{"formula": "Hf₂Zr₂CuZnGa₂", "sg": "R3̄m", "case": "superlattice period 2 + 2", "xc": "MS-PBEl", "N(E) within ~0.4 eV of E_F [states/eV per atom]": 0.636}
{"formula": "Ni2Al", "sg": "I4/mcm", "xc": "PBEsol", "N(E) within ~0.4 eV of E_F [states/eV per atom]": 0.754}
{"formula": "lautite (CuAsS)", "sg": "Pnma", "xc": "PET-OMAD-S (machine-learned potential)", "volume per atom [Å^3/atom]": 18.9, "experimental value": "volume 19.37 Å³/atom (diffraction)"}
{"formula": "AuIn₄Sb", "sg": "R3̄m", "xc": "PBEsol", "N(E) within ~0.4 eV of E_F [states/eV per atom]": 0.418}
{"formula": "Cs₂Zn₂AsP", "sg": "P6̄m2", "case": "superlattice period 1 + 1", "xc": "PBEsol", "bulk modulus B [GPa]": 36}
{"formula": "AgCuAlGaSe₂Te₂", "sg": "C2", "case": "superlattice period 1 + 1", "xc": "PET-OMat-S+D3(BJ) (machine-learned potential)", "bulk modulus B [GPa]": 56}
{"formula": "Ti₄WRu₃", "sg": "P4/mmm", "xc": "HISS+SOC", "calculated band gap [eV]": 0.00}
{"formula": "A15 Ta3Au", "sg": "Pm-3n", "xc": "SCAN", "calculated band gap [eV]": 0.00, "experimental value": "band gap 0 eV (A15, a metal, no gap)"}